| formula | space group | case | method | remark | computed band gap [eV] | expt. |
|---|---|---|---|---|---|---|
| InGeO3 | P-31m | - | DD-RSH-CAM with spin-orbit coupling | - | 4.51 | - |
| Bi3AsS3 | P21/m | - | r²SCAN+rVV10 | without spin-orbit coupling | 0.55 | - |
| Mg2ZnTe3 | Cc | - | HSEsol | - | 2.86 | - |
| KGaTe2 | I-42d | - | DD-r²SCANH with spin-orbit coupling | - | 2.48 | - |
| CaFe2O4-type CaCo2O4 | - | - | DFT (r2SCAN) | - | 1.28 | - |
| rosenhahnite (Ca3Si3O8(OH)2) | - | - | hybrid DFT (HSE06) | - | 6.63 | - |
| Bi2Mg4O9 | P-3c1 | - | hybrid DFT (HSE06) | - | 2.85 | - |
| Suzuki-type Na6CdCl8 | - | - | hybrid DFT (HSE06) | - | 5.60 | - |
| K2Er2B2TeO10 | P21/c | - | DFT (r2SCAN) | 4f levels left out | 3.94 | - |
| K3GaS3 | P21/c | - | hybrid DFT (HSE06) | - | 3.90 | - |
| YGaN2 | Pmc21 | - | hybrid DFT (HSE06) | - | 2.33 | - |
| RbScSnO4 | Pm | - | hybrid DFT (HSE06) | - | 4.51 | - |
| MgCoF6 | R-3 | - | hybrid DFT (HSE06) | - | 3.09 | - |
| Fe3Ni13 | P-6m2 | - | DFT (r2SCAN) | - | 0.00 | - |
| Bi2MnScO6 | P-1 | - | hybrid DFT (HSE06) | - | 2.94 | - |
| corundum-type Lu2S3 | - | - | G0W0 with spin-orbit coupling | - | 4.03 | band gap 3.18 eV (corundum) |
| Si2Te | Pmmn | - | hybrid DFT (HSE06) | - | 0.00 | - |
| Li2BaI4 | I-42d | - | hybrid DFT (HSE06) | - | 4.80 | - |
| TeSe5 | C2 | - | rev-vdW-DF2 | - | 0.37 | - |
| ordered Ba0.25Sr0.75TiO3 | I4mm | - | r²SCANh | - | 3.11 | Ba0.25Sr0.75TiO3 (alloy, Pm-3m): band gap 3.4 eV (film, UV-vis spectrophotometry) |
| Ba3Si2As4 | C2/c | - | hybrid DFT (HSE06) | - | 1.36 | - |
| Ta2O5 | Pmmn | - | r²SCANh | - | 3.71 | Ta2O5 (phase not stated): band gap 4.0 eV (approximate) |
| ZnAlSbTe | Pmn21 | - | hybrid DFT (HSE06) | - | 2.18 | - |
| MgZnSiTe4 | I-4 | - | DD-r²SCANH with spin-orbit coupling | - | 2.05 | - |
| Ho3Ni6Ga2 | Im-3m | - | DFT (r2SCAN) | 4f levels left out | 0.00 | - |
| ZrSnTe4 | Cmc21 | - | hybrid DFT (HSE06) | - | 0.50 | - |
| GeSiO4 | C2221 | - | hybrid DFT (HSE06) | - | 6.43 | - |
| B3 BeSe | - | - | hybrid DFT (HSE06) | - | 3.50 | band gap 4.3 eV (adamantine, 300 K) |
| Sc2TeSe2 | Immm | - | hybrid DFT (HSE06) | - | 1.48 | - |
| RhBr3 | P63/mcm | - | r²SCAN+U+rVV10 | - | 1.25 | - |
| wurtzite BP | - | - | hybrid DFT (HSE06) | - | 1.68 | BP (adamantine, F-43m): band gap 2.0 eV (300 K) |
| double perovskite Ba2ScNbO6 | - | start: r²SCAN | GW (G0W0@r²SCAN) | - | 4.64 | - |